Simulation summary

| compound | space group | case | measured | theory | remark | result |
|---|---|---|---|---|---|---|
| AgTeO3 | P2_1/m | - | - | PBEsol | - | volume 13.6 Å³/atom |
| IrCu2Ga | P4/mmm | - | - | HSE06 | - | energy of formation -0.26 eV/atom |
| Ba4ZnIn | P4/mmm | - | - | MS0 | doubtful: it includes the strain energy of another functional's geometry | energy of formation -0.26 eV/atom |
| Cd3Hg2Se3Te2 | Cm | - | - | PET-OMat-S (machine-learned potential) | - | lowest optical phonon at the zone centre (negative if imaginary) 20.41 cm⁻¹ |
| Lu2Pt2Al | Immm | - | - | PBEsol | - | lowest optical phonon at the zone centre (negative if imaginary) 87.81 cm⁻¹ |
| Li2Ga2SeTe3 | C2 | - | - | r²SCAN | - | density 4.518 g/cm³; mean distance to the nearest neighbour 2.538 Å; lattice constant a 13.01 Å; lattice constant b 6.304 Å; lattice constant c 6.198 Å; β of the conventional cell 117.2 ° |
| YScN2 | Pmmn | (001) plane strained biaxially by +0.75% | - | PET-OMat-S+D3(BJ) (machine-learned potential) | without LO-TO splitting | top optical phonon 576 cm-1 |
| wurtzite InN | P63mc | -2.4% uniaxial strain along [11-20] | unstrained InN (P63mc): volume = 15.39 Å³/atom (diffraction) | vdW-DF2 | - | volume 17.0 Å³/atom |
| Na2MgCl4 | Cmmm | - | - | r²SCAN | - | volume 24.0 Å³/atom |
| PbZn4Te2Se3 | Cm | - | - | HLE16 | - | calculated band gap 2.40 eV |
| LiNbO3-type magnesium titanium trioxide | R3c | +2% [11-20] uniaxial strain, lateral dimensions fixed | - | rigid-ion Morse (force field) | - | energy relative to the unstrained cell 4.246 meV/atom; uniaxial stress, positive in tension 6.481 GPa |
| PbSnTe2 | R3m | uniaxial strain ∥ [1-100]: -2.4% | unstrained Pb0.5Sn0.5Te (alloy, cubic rocksalt, Fm-3m): highest zone-centre phonon = 29.04 cm⁻¹ (5 K, inelastic neutron scattering) | PBEsol | without LO-TO splitting | top optical phonon 130 cm-1 |
| CuAlSn2O6 | R3 | - | - | PBEsol | - | elastic constant C33 235.0 GPa; elastic constant C44 62.01 GPa; Poisson's ratio (Hill average) 0.311; longitudinal speed of sound in a polycrystal 6.438 km/s; transverse speed of sound in a polycrystal 3.370 km/s; elastic Debye temperature 506.0 K |
| AuSn2 | R-3m | - | AuSn2 (Pbca): formation enthalpy = -42.5 kJ/mol (by solution calorimetry) | r²SCAN | - | energy of formation -0.03 eV/atom |
| ZnMoN2 | P6_3/mmc | (10-10) plane strained biaxially by -0.75% | - | PBEsol | - | volume 9.5 Å³/atom |
| KO (dipotassium peroxide) | P6_3/mmc | - | K2O2 (Cmce): formation enthalpy = -494.1 kJ/mol (298.15 K) | r²SCAN | - | energy of formation -1.13 eV/atom |
| SnIn4Se7 | P-3m1 | - | - | rVV10 | - | calculated band gap 0.00 eV |
| LaRh2P2 | I4/mmm | - | - | PBEsol | without LO-TO splitting | top optical phonon 341 cm-1 |
| Cu6SnWSe4S4 | Imm2 | +0.8% biaxial strain in the (010) plane | - | HSE06 | - | calculated smallest direct gap 1.370 eV; energy relative to the unstrained cell 0.770 meV/atom; mean in-plane stress, positive in tension 0.712 GPa |
| AgZrZn2 | P4/mmm | - | - | r2SCAN+SOC | - | energy of formation -0.18 eV/atom |
| ScAgOSe | P4/nmm | - | - | MACE-MPA-0 (machine-learned potential) | - | lowest optical phonon at the zone centre (negative if imaginary) -38.56 cm⁻¹ |
| Y6AlGaC2 | Fm-3m | - | - | LDA | - | energy of formation -0.49 eV/atom |
| CdTl4P4S | R3m | at 0.5 GPa | - | SevenNet-l3i5 (machine-learned potential) | - | volume 28.0 Å³/atom |
| NaCuHgSnSSe3 | P1 | - | - | r²SCAN | - | energy of formation -0.54 eV/atom |